alpha-PbO2-type GeO2 [Pbcn] / DFT-r2SCAN / lowest q = 0 optical phonon frequency ν_opt (minus sign if imaginary) 199.2 cm^-1 / orientationally averaged electronic relative permittivity εr,∞ 4.105 / long-wavelength index of refraction (isotropic average) 2.026 [expt.: GeO2 (P42/mnm): electronic permittivity 4.4 (along c); GeO2 (quartz, P3121): refractive index 1.735]
Hf2MoPt [Fm-3m] / SevenNet-l3i5 (machine-learned potential) / lowest q = 0 optical phonon frequency ν_opt (minus sign if imaginary) 64.66 cm^-1
Cs2K2ZnBi2 [R-3m] / SevenNet-0 (machine-learned potential) / lowest q = 0 optical phonon frequency ν_opt (minus sign if imaginary) 21.69 cm^-1
Lu3GaO6 [Cmc21], at p = 12 GPa / DFT-PBEsol / lowest q = 0 optical phonon frequency ν_opt (minus sign if imaginary) 77.51 cm^-1 / orientationally averaged electronic relative permittivity εr,∞ 4.382 / long-wavelength index of refraction (isotropic average) 2.093
Mg2HgZn5Se8 [P3m1] / DFT-HSE06 / lowest q = 0 optical phonon frequency ν_opt (minus sign if imaginary) 18.86 cm^-1
Ag3VTe4 [P-43m], (110) in-plane biaxial strain of -1% / DFT-r2SCAN / lowest q = 0 optical phonon frequency ν_opt (minus sign if imaginary) 33.27 cm^-1
La2YO3 [P-3m1] / DFT-HSE06 / lowest q = 0 optical phonon frequency ν_opt (minus sign if imaginary) 104.7 cm^-1
r-boron nitride, at p = 3 GPa / rev-vdW-DF2 / lowest q = 0 optical phonon frequency ν_opt (minus sign if imaginary) 724.6 cm^-1 / average lattice thermal conductivity of the isotopically pure crystal at room temperature 375.8 W/(m K)
K2Mg2AsBi [P4mm] / DFT-r2SCAN / lowest q = 0 optical phonon frequency ν_opt (minus sign if imaginary) 79.76 cm^-1 / direction-averaged lattice contribution to the thermal conductivity at room temperature 2.408 W/(m K) / κ_lat ⊥ c at room temperature 3.101 W/(m K) / c-axis lattice thermal conductivity at room temperature 1.020 W/(m K) / average lattice thermal conductivity of the isotopically pure crystal at room temperature 2.430 W/(m K)
wurtzite InSb [P63mc], -1.5% biaxial strain in the (0001) plane / DFT-PBEsol / lowest q = 0 optical phonon frequency ν_opt (minus sign if imaginary) 29.74 cm^-1 / direction-averaged lattice contribution to the thermal conductivity at room temperature 9.922 W/(m K) / κ_lat ⊥ c at room temperature 9.362 W/(m K) / c-axis lattice thermal conductivity at room temperature 11.04 W/(m K) / average lattice thermal conductivity of the isotopically pure crystal at room temperature 9.965 W/(m K) [expt.: unstrained InSb (F-43m): thermal conductivity 16 W/(m K) (300 K, lattice part), thermal conductivity 0.18 W/(cm K) (300 K); unstrained InSb (sphalerite, F-43m): thermal conductivity 16 W/(m K) (300 K)]
TiCrRu5Ir [Amm2], at p = 16 GPa / DFT-PBEsol / lowest q = 0 optical phonon frequency ν_opt (minus sign if imaginary) 117.6 cm^-1
CaAuSb [P63mc], uniaxial [1-100] strain of +2.4% / DFT-PBEsol / lowest q = 0 optical phonon frequency ν_opt (minus sign if imaginary) 52.60 cm^-1
Ga3P2As [I-4m2], (001) in-plane biaxial strain of -2% / GFN1-xTB (tight binding) / lowest q = 0 optical phonon frequency ν_opt (minus sign if imaginary) 68.02 cm^-1
HfTeSe [C2/m], (100) in-plane biaxial strain of -0.75% / r2SCAN+D3(BJ) / lowest q = 0 optical phonon frequency ν_opt (minus sign if imaginary) 58.24 cm^-1
AgInCl4 [I-4], at p = 3 GPa / DFT-HSE06 / lowest q = 0 optical phonon frequency ν_opt (minus sign if imaginary) 34.59 cm^-1
Al7P4Sb3 [R3m] / DFT-PBEsol / lowest q = 0 optical phonon frequency ν_opt (minus sign if imaginary) 33.95 cm^-1 / direction-averaged lattice contribution to the thermal conductivity at room temperature 18.40 W/(m K) / κ_lat ⊥ c at room temperature 22.88 W/(m K) / average lattice thermal conductivity of the isotopically pure crystal at room temperature 18.53 W/(m K)